PBE0@PBE predicts that tin fluoride (SnF2) in Fm-3m has a theoretical minimum direct band gap of 5.239 eV.
DFT (PBE) predicts that TiTaW2 in Pmmm has a ΔE_f of 0.0 eV per atom.
LAK predicts that MoAg intermetallic in Cmmm has a DOS near E_F (about ±0.2 eV) of 0.730 states/eV per atom and an average v_F of 5.532 10⁵ m/s.
PET-OMAD-S (machine-learned potential) predicts that ordered MgTe0.75Se0.25 in P-43m has a V/N of 31 Å3/atom.
DFT-LDA predicts that lead hafnium zirconium oxide (Pb2HfZrO6) in P4/mmm (remark: doubtful: it includes the strain energy of another functional's geometry) has a ΔE_f of -2.9 eV per atom.
DFT (PBEsol) predicts that barium potassium sulfide (BaK2S2) in P-3m1 (-0.5% [11-20] uniaxial strain) has a strain energy of 0.123 meV per atom and a σ (uniaxial, tension positive) of -0.174 GPa.
DFT (PBEsol) gives scandium gallium magnesium oxide (ScGaMgO4) in R3m a wavenumber of the lowest-lying optical phonon at the Brillouin zone centre (negative if imaginary) of 120.0 cm⁻¹, an average electronic part of the relative permittivity of 3.984, a direction-averaged n(0) of 1.996 and an optical birefringence (extraordinary minus ordinary) of -0.078.
WC predicts that calcium beryllium arsenide (CaBe2As2) in P-3m1 (+2% [0001] uniaxial strain) has a theoretical minimum direct band gap of 1.072 eV.
optB88-vdW gives Pd2CoPtGe4 in Pm a V/N of 16 Å3/atom.
MACE-MPA-0+D3(BJ) (machine-learned potential) gives indium aluminum oxide (InAlO3) in C2/m (+1.5% [001] uniaxial strain) a strain energy of 1.727 meV per atom and a σ (uniaxial, tension positive) of 3.099 GPa.
DFT (PBE) predicts that AsBFe2Nd in Cmcm has a cell length a of 3.988 Å, a length of lattice vector b of 10.69 Å and a length of lattice vector c of 6.930 Å.
PET-OMat-S (machine-learned potential) predicts that Au5Zn intermetallic in R32 has a ΔE_f of -0.1 eV per atom.
HSEsol gives Janus SnSSe in P3m1 a theoretical minimum direct band gap of 1.978 eV.
PBE0 gives CLi4O6Ti in C2 a theoretical E_gap of 6.9 eV.
DFT (PBEsol) predicts that magnesium cadmium zinc oxide (Mg2CdZnO4) in P4mm (remark: doubtful) has a harmonic mean of the directional hole effective masses of 0.677 m0.
vdW-DF-cx predicts that zinc-blende GaAs in F-43m (+1% uniaxial strain along [111]) (remark: without LO-TO splitting) has a maximum zone-center phonon frequency (no LO-TO splitting) of 261 cm⁻¹. When unstrained GaAs (F-43m) is measured, the highest zone-centre phonon is 269.1 cm⁻¹ (polycrystal, 295 K, micro-Raman).
DFT (PBEsol) gives barium titanium lead oxide (Ba2TiPbO6) in Amm2 a cell length a of 8.143 Å, a length of lattice vector b of 5.939 Å, a length of lattice vector c of 6.005 Å, a crystal density of 7.155 g cm⁻³, a mean nearest-neighbor separation of 2.128 Å and a distance from lead to the closest atom in its first coordination shell of 2.104 Å.
GLLB-SC gives beta-NaFeO2-type MgN2Si a harmonic mean of the directional hole effective masses of 1.521 m0.
DFT-LDA predicts that TiCu intermetallic in R-3m (at the lattice parameters of TiAl) has a DOS near E_F (about ±0.2 eV) of 1.497 states/eV per atom.
DFT-LDA predicts that niobium molybdenum nitride (NbMoN2) in P-3m1 has a V/N of 10 Å3/atom.
PBE+D3 gives β-ClCu a V/N of 19 Å3/atom. Experimentally, it has a volume of 21.25 Å³/atom (diffraction).
r2SCAN meta-GGA predicts that NaHg2 intermetallic in Fd-3m (at 2.5 GPa) has a theoretical E_gap of 0.0 eV. Experiment gives NaHg2 (hexagonal, P6/mmm) at ambient pressure a band gap of 0 eV (a metal, no gap).
DFT (PBEsol) gives CdHgSSe in P3m1 a V/N of 27 Å3/atom.
SCAN gives a two-dimensional (2D) nanosheet of manganese bismuth telluride (MnBi2Te4) (ε_biax = +3% in plane) a total magnetic moment per atom of 0.7 μB per atom.